Nb4B3C2 (Cmcm): calculated and measured properties

Volume. Calculations give 10.64 Å³/atom with r²SCAN and 10.68 Å³/atom with GGA-PBE. In the lab it is 10.55 Å³/atom (diffraction).